Calculated properties

compound, space group, case, method, remark, result, measured
NiAl2O4, I41/amd, "Rh substituting for Al, 1 in 8", N12, -, average DOS within approximately ±0.4 eV of the Fermi level 0.291 states/eV per atom; degree of spin polarisation around EF -93.89 %; M_tot per cell 7.999 Bohr magnetons; highest spin magnetic moment among all atomic sites 1.515 Bohr magnetons, -
hexagonal Y3NiGa3Sn2(10-10) surface, P-62m, 12.4-Å-thick slab, HSE06, -, calculated band gap Eg 0.0 eV, -
Y2SbTe, P4/mmm, -, GGA-PBEsol, -, lowest zone-center optical phonon frequency (negative if imaginary) 54.28 cm^-1, -
trigonal Rh2Pt(0001) surface, P-3m1, 6.6-Å-thick slab, r²SCAN, -, average nearest-neighbor distance ⟨dNN⟩ 2.698 Å; slab thickness d between the centres of the outermost atoms 4.385 Å; minimum interatomic distance 2.698 Å, -
monoclinic Hf5TaW2C8, P2/m, -, MACE-MPA-0 (machine-learned potential), -, formation enthalpy -0.7 eV/atom, -
rhombohedral Pb3CdTe4(11-20) surface, R-3m, 11.2-Å-thick slab, SOGGA, doubtful: it includes the strain energy of another functional's geometry, surface energy γ 0.4 J m⁻², -
orthorhombic BiAlO3(001) surface, Pcca, 14.7-Å-thick slab, SOGGA, doubtful: it includes the strain energy of another functional's geometry, surface energy γ 1.6 J m⁻², -
rhombohedral TiCoAl2, R-3m, -, EAM (force field), without LO-TO splitting, maximum zone-center phonon frequency (no LO-TO splitting) 302 cm^-1, -
tetragonal Co2AgCu, I4/mmm, "Ni at the Cu position, site fraction 1/9", SevenNet-l3i5 (machine-learned potential), -, energy of substitution -0.2 eV, -
monoclinic SrSnS2(100) surface, P21/m, 12.6-Å-thick slab, HSE06, -, average nearest-neighbor distance ⟨dNN⟩ 2.718 Å; slab thickness d between the centres of the outermost atoms 12.80 Å; minimum interatomic distance 2.498 Å, -
monoclinic Zr4IrPtNi2Ge8, Cm, -, r²SCAN, -, average DOS within approximately ±0.4 eV of the Fermi level 0.352 states/eV per atom, -
CsCu2Cl2I, P21/m, "neutral I interstitial, 24-atom cell", GGA-PBEsol, -, M_tot per cell 0.989 Bohr magnetons; highest spin magnetic moment among all atomic sites 0.210 Bohr magnetons, -
orthorhombic RuRhAl12, Amm2, "neutral Al monovacancy (next to 9 Al and 2 Ru), 28-atom simulation cell, with respect to the elemental phases", HSE06, doubtful: it includes the strain energy of another functional's geometry, E_form 0.9 eV, -
FeIr4Al3, P4/mmm, "neutral Al vacancy (site 3 of 3), 32-atom cell", GGA-PBEsol, -, average DOS within approximately ±0.4 eV of the Fermi level 0.385 states/eV per atom; degree of spin polarisation around EF -26.09 %; M_tot per cell 17.15 Bohr magnetons; highest spin magnetic moment among all atomic sites 3.168 Bohr magnetons, -
hexagonal Ba4SrInAl5, P-6m2, "La at the Ba position (14-fold site), site fraction 1/12", PET-OMAD-S (machine-learned potential), -, energy of substitution -0.4 eV, -
rhombohedral SrNiH6(11-20) surface, R-3m, 4.7-Å-thick slab, HSEsol+SOC, -, calculated band gap Eg 3.9 eV, -
tetragonal WRh8, I4/mmm, -, PET-OMAD-S (machine-learned potential), -, formation enthalpy -0.1 eV/atom, -
orthorhombic As2S5, Fdd2, "Te at the S position (next to 2 As), with 10% tellurium", PBEsol+D3(BJ), doubtful: it relaxed to a cell whose proportions differ from the given one's by over 8%, calculated widest DOS gap near the Fermi level EF 1.369 eV; calculated energy separation between the highest filled and lowest empty states 1.369 eV, undoped As2S5 (amorphous): optical gap = 2.2 eV (optical absorption edge)
NaLiMnI2Br2, C2, -, LDA, -, hole eff. mass (directional harmonic avg.) 2.605 m_e; highest spin magnetic moment among all atomic sites 4.187 Bohr magnetons, -
rhombohedral LaZr4Se8, R-3m, -, HSE06, -, average DOS within approximately ±0.4 eV of the Fermi level 0.332 states/eV per atom, -
tetragonal InBN2(110) surface, I-42d, 4.8-Å-thick slab, SevenNet-0+D3(BJ) (machine-learned potential), -, surface energy γ 1.0 J m⁻², -
InAu2Sb, R-3m, -, HSE06, doubtful: it includes the strain energy of another functional's geometry, formation enthalpy 0.0 eV/atom, -
Sr2ScPd7P3, I-4m2, "neutral P vacancy (5-fold site), 26-atom cell", HSE06, -, average DOS within approximately ±0.4 eV of the Fermi level 0.342 states/eV per atom, -
tetragonal La6YAl, P4/mmm, "neutral La monovacancy (next to 8 La and 4 Y), 32-atom supercell", r²SCAN, -, average DOS within approximately ±0.4 eV of the Fermi level 1.357 states/eV per atom, -
tetragonal Cu4MnTe4, I-42m, "Fe at the Mn position, site fraction 1/4", GGA-PBEsol, -, average DOS within approximately ±0.4 eV of the Fermi level 0.416 states/eV per atom; degree of spin polarisation around EF 38.15 %; M_tot per cell 13.09 Bohr magnetons; highest spin magnetic moment among all atomic sites 3.551 Bohr magnetons, -
monoclinic ordered Sn0.5Ge0.5S0.5Se1.5, P21/m, "2D slab, 1 monolayer", HSE06+D3, -, average nearest-neighbor distance ⟨dNN⟩ 2.524 Å; thickness excluding van der Waals radii 3.256 Å; length of lattice vector a 3.659 Å; length of lattice vector b 12.62 Å, -
Sr2LaInTe4, P2/m, -, HSE06, -, calculated widest DOS gap near the Fermi level EF 0.498 eV; calculated energy separation between the highest filled and lowest empty states 0.498 eV, -
antifluorite Mg2Ge, Fm-3m, -, r2SCAN0, -, calculated band gap Eg 1.3 eV, band gap = 0.54 eV (polycrystal)
tetragonal MgZr2Rh, P4mm, -, GGA-PBEsol, -, formation enthalpy -0.4 eV/atom, -
monoclinic Ti4NbAl5, Cm, "neutral Al monovacancy (next to 5 Al and 7 Ti), 30-atom simulation cell, with respect to the elemental phases", r2SCAN+D3(BJ)-ATM, -, E_form 2.9 eV, -
MgSnO2, Ama2, "(100) surface, 14.5 Å film", HISS, -, calculated band gap Eg 3.2 eV, -
monoclinic ZnCu3Sn3SiP8, C2, -, r²SCAN, -, D_calc 4.500 g/cm³; average nearest-neighbor distance ⟨dNN⟩ 2.312 Å; length of lattice vector a 7.706 Å; length of lattice vector b 11.03 Å; c-axis length 7.713 Å; β angle of the conventional unit cell 90.68 deg, -